Calculations on Ni3IrRu4 in Fmm2, no. 42 (-3% biaxial strain in the (010) plane) with r2SCAN yield a volume of 12.2 Å³/atom.

Calculations on PbSb2O6-type strontium metaantimonate (+3% biaxial strain in the (0001) plane, other dimensions held) with PBE yield a mean distance to the nearest neighbour of 2.118 Å, a shortest distance from Sr to its first shell of neighbours of 2.650 Å and a longest distance from Sr to its first shell of neighbours of 2.650 Å.

With rev-vdW-DF2, we obtain for SnPbAsF in Amm2, no. 38 (on the lattice of PbSnPF) a mean distance to the nearest neighbour of 2.705 Å and a mean distance from the As site to its 5 nearest neighbours of 2.834 Å.

With PBEsol, we obtain for MoZrN2 in P-3m1, no. 164 a density of states within about 0.2 eV of the Fermi level of 0.312 states/eV per atom and a mean Fermi velocity of 3.639 10⁵ m/s.

Calculations on Ag4NBr in P-43m, no. 215 with PET-OMat-S (machine-learned potential) yield a volume of 24.8 Å³/atom.

With PBE, we obtain for a 2D slab of antimony(III) selenide an ionization energy of 5.25 eV.

With PBE, we obtain for GaAl2As3 in Cmcm (at 6 GPa) a lattice constant a of 4.083 Å, a lattice constant b of 22.68 Å, a lattice constant c of 5.459 Å, a density of 4.580 g/cm³, a mean distance to the nearest neighbour of 2.434 Å and a shortest distance from Ga to its first shell of neighbours of 2.448 Å.

Calculations on Li2H2SeO5 in P21 with HSE06@PBE yield a calculated smallest direct gap of 6.251 eV.

Calculations on eta-InCu2 in P63/mmc, no. 194 with PBEsol yield a density of states within about 0.2 eV of the Fermi level of 0.193 states/eV per atom.

Calculations on sodium tetrathioarsenate in I-43m, no. 217 with r2SCAN yield a volume of 21.7 Å³/atom.

Calculations on GaAlSc4N6 in C2, no. 5 (on the lattice of Sc4AlInN6) with PBE yield a mean distance to the nearest neighbour of 2.200 Å and a mean distance from the Ga site to its 6 nearest neighbours of 2.238 Å.

With rev-vdW-DF2, we obtain for CdI2-type manganese diiodide (remark: not the ground state) a largest spin moment on one atom of 4.338 μB. As measured, it has an ordered moment of 4.6 μB (hexagonal, for Mn, neutron diffraction).

Calculations on 3C-aluminium nitride (+0.75% biaxial strain in the (111) plane) with HSE06@PBE yield a calculated smallest direct gap of 5.329 eV. When AlN (F-43m) is measured, the smallest direct gap is 5.93 eV (film, spectroscopic ellipsometry).

With PBE+D3(BJ), we obtain for GaB5N3P3 in Amm2, no. 38 a density of states within about 0.4 eV of the Fermi level of 0.021 states/eV per atom.

With PET-MAD-S 1.6 (machine-learned potential), we obtain for tungsten mononitride in P63mc, no. 186 (-2.4% biaxial strain in the (0001) plane) an energy relative to the unstrained cell of 7.848 meV/atom and a mean in-plane stress, positive in tension of -4.822 GPa.

With PBE0@PBE, we obtain for ordered WSe1.5Te0.5 in P3m1, no. 156 a calculated smallest direct gap of 2.337 eV.